Task: estimate the PBE result for AuO₂Rb₃ [No. 167].
Answer: unit cell dimension a 8.344 Å, unit-cell edge length c 15.71 Å, density ρ 5.106 g/cm^3 and mean nearest-neighbour (NN) spacing 2.459 Å

Task: estimate the r2SCAN result for Al₃Ga₃In₂N₈ [No. 6] (Pm configuration, 43% heteroatomic pairs).
Answer: density ρ 5.449 g/cm^3, mean nearest-neighbour (NN) spacing 1.934 Å, unit cell dimension a 5.608 Å, unit-cell edge length b 3.238 Å, unit-cell edge length c 10.60 Å and cell angle beta (conventional cell) 90.01 deg

Task: estimate the PBE result for Hf2ZrGeO8 [Pmm2] (on the lattice of Hf2ZrNbO8).
Answer: mean nearest-neighbour (NN) spacing 2.033 Å and mean distance d_avg of the 4 nearest atoms from the Ge site 2.004 Å

Q: What does PBE give for GeO₆Si₂ [No. 5] (-1.2% uniaxial strain parallel to [100])?
A: The total energy per atom referenced to zero strain is 0.511 meV per atom and the stress along the uniaxial loading direction (positive for tension) is -0.739 GPa.

As measured, ZnSnO3 (R3c) has a band gap of 3.4 eV.
Q: What does PBE give for LiNbO3-type zinc tin trioxide [No. 161]?
A: The calculated band gap is 1.3 eV.

Task: estimate the PBE result for CdZn2PAs [P4mm].
Answer: density ρ 5.380 g/cm^3, mean nearest-neighbour (NN) spacing 2.541 Å, unit cell dimension a 4.012 Å, unit-cell edge length c 6.692 Å and mean distance d_avg of the 9 nearest atoms from the Cd site 3.072 Å

When YRh (Pm-3m) is measured, a = 3.41 Å (CsCl type, 298 K).
Q: What does PBEsol give for B2 YRh [Pm-3m]?
A: The density ρ is 8.198 g/cm^3, the mean nearest-neighbour (NN) spacing is 2.933 Å, the unit cell dimension a is 3.387 Å and the mean distance d_avg of the 8 nearest atoms from the Y site is 2.933 Å.

Q: What does PBEsol give for FNbSe₂ [No. 38] (external pressure of 4 GPa)?
A: The mean atomic volume is 24 Å³/atom.

Task: estimate the LDA result for AlCNbTi [No. 187] (+0.8% equibiaxial strain in (0001)).
Answer: mean atomic volume 14 Å³/atom

Task: estimate the LDA result for MoO₆Re [No. 99] (+2% uniaxial strain parallel to [100]).
Answer: DOS within ~0.2 eV of EF 0.161 states/eV per atom

Measurements on unstrained Cu (Fm-3m) find a volume of 11.81 Å³/atom (diffraction).
Q: What does GFN1-xTB (tight binding) give for hcp Cu [P63/mmc] (+1% biaxial strain in the (0001) plane)?
A: The mean atomic volume is 14 Å³/atom.

Task: estimate the MACE-MPA-0+D3(BJ) (machine-learned potential) result for iridium triantimonide [No. 204] (+0.8% uniaxial strain parallel to [111]).
Answer: total energy per atom referenced to zero strain 0.741 meV per atom and stress along the uniaxial loading direction (positive for tension) 1.187 GPa

Measurements on AgAsHgS3 (Cc) find a band gap of 1.9 eV (powder).
Task: estimate the HSE06@PBE result for laffittite (AgAsHgS₃).
Answer: calculated band gap 2.0 eV

Task: estimate the PET-OMat-S (machine-learned potential) result for a two-dimensional crystal of MoS₄W (biaxially strained in plane by -1%).
Answer: total energy per atom referenced to zero strain 2.834 meV per atom and average in-plane stress (tensile positive) -1.598 N/m

Q: What does WC give for SrCaPI [P4/mmm]?
A: The DOS within ~0.2 eV of EF is 0.124 states/eV per atom, the modulus of rigidity (Hill average) is 24.15 GPa, the isotropic Young's modulus in the Voigt–Reuss–Hill (VRH) scheme is 60.46 GPa, the elastic tensor component C11 is 63.27 GPa, the elastic tensor component C12 is 35.46 GPa and the elastic tensor component C13 is 10.85 GPa.

Q: What does LDA give for Al₄GaSb₅ [No. 160]?
A: The effective mass of electrons is 0.08 mₑ.

Task: estimate the PBEsol result for zeta′-Ag₂Ga (external pressure of 1.5 GPa) (remark: doubtful).
Answer: N(EF) 0.341 states/eV per atom

Q: What does PBEsol give for YAlSe3 [R-3c] (remark: doubtful)?
A: The average electronic part of the relative permittivity is 10.63 and the n_avg (long-wavelength limit, mean over directions) is 3.261.

Q: What does MACE-MPA-0 (machine-learned potential) give for N₂NbV [No. 59]?
A: The mean atomic volume is 10 Å³/atom.

As measured, unstrained CaTiO3 (orthorhombic perovskite, Pnma) has a smallest direct gap of 3.5 eV (Gamma-Gamma, approximate).
Q: What does PBE give for calcium titanium oxide [No. 160] (in the unit cell of SrTiO₃)?
A: The calculated min. direct gap is 3.111 eV.

Task: estimate the r²SCAN+rVV10 result for scandium(III) oxide [No. 148].
Answer: energy relative to the Pna21 phase 1.09 meV per atom

As measured, GaTe0.5Se0.5 (alloy, monoclinic, C2/m) has a band gap of 1.8 eV (nanostructure, photoluminescence).
Task: estimate the r²SCAN+rVV10 result for Ga₂SeTe [No. 160].
Answer: calculated band gap 0.9 eV

Q: What does PBE give for BaO₆PbTi₂ [No. 107] (+2% equibiaxial strain in (110)) (remark: without LO-TO splitting)?
A: The highest Γ-point phonon frequency is 787 cm^-1.

Q: What does LAK give for a sheet of WMo2S4TeSe (remark: doubtful)?
A: The ionization potential is 5.3 eV.

Task: estimate the r2SCAN result for Pb4SnS3Te2 [I4mm].
Answer: calculated min. direct gap 0.196 eV

Task: estimate the PBEsol result for Sc2LuAlO6 [P-6m2].
Answer: effective mass of electrons 0.59 mₑ

Task: estimate the PBE result for a two-dimensional crystal of C₂CoN₂S₂.
Answer: maximum spin magnetic moment on a single atom 0.744 Bohr magnetons

Task: estimate the MACE-MPA-0 (machine-learned potential) result for ScAlAs2 [Pnma].
Answer: bulk modulus B0 59 GPa

In experiments on unstrained Bi4Se3 (R-3m), the volume is 30.08 Å³/atom (diffraction).
Q: What does GFN1-xTB (tight binding) give for laitakarite (Bi₄Se₃) [No. 166] (-0.8% equibiaxial strain in (0001))?
A: The mean atomic volume is 27 Å³/atom.

Q: What does PET-OMat-S (machine-learned potential) give for C₂NbSi [No. 115]?
A: The mean atomic volume is 12 Å³/atom.

Task: estimate the optB88-vdW result for cubic SrHfO3 [Pm-3m] (-0.8% uniaxial strain along [110]).
Answer: mean atomic volume 14 Å³/atom

Q: What does r2SCAN give for AlGa₂N₂P [No. 156]?
A: The heat of formation is -0.6 eV atom⁻¹.